Benchmark for CsCl-type OsAl

Density: experiment: 13.288 g/cm³ (X-ray) | calculated: r²SCAN+rVV10 13.48 g/cm³; r2SCAN 13.4 g/cm³; PBEsol 13.43 g/cm³; PBE 13.12 g/cm³; r²SCAN-L 13.28 g/cm³
Superconducting temperature: experiment: 0.39 K | calculated: isotropic Eliashberg theory in PBEsol 0.5 K; Eliashberg theory (on r²SCAN's linear response, with PBEsol's spin-orbit correction), by isotropic Eliashberg theory 0.7 K; anisotropic Eliashberg theory in PBEsol 0.6 K
Formation energy: experiment: -77 kJ/mol, or -0.399 eV/atom (formation enthalpy, powder, direct synthesis calorimetry) | calculated: optB88-vdW -0.376 eV/atom; r²SCAN-L -0.413 eV/atom; PBE -0.368 eV/atom; r²SCAN+rVV10 -0.42 eV/atom; SevenNet-l3i5 (machine-learned potential) -0.417 eV/atom; PBEsol -0.384 eV/atom; r2SCAN -0.444 eV/atom; LDA -0.391 eV/atom; the RPA on formation and cohesion (on PBEsol's orbitals) -0.35 eV/atom
Lattice constant a: experiment: 3.001 Å (B2) | calculated: r2SCAN 2.997 Å; PBEsol 2.995 Å
Band gap: experiment: 0 eV (a metal, no gap) | calculated: HSE06 0.00 eV; EV93 0.00 eV; r²SCAN+rVV10 0.00 eV; HSEsol 0.00 eV; LDA 0.00 eV; vdW-DF-C09 0.00 eV; LAK 0.00 eV; optB88-vdW 0.00 eV; PBEsol 0.00 eV; r2SCAN 0.00 eV; PBE 0.00 eV; rSCAN 0.00 eV; r²SCAN-L 0.00 eV; WC 0.00 eV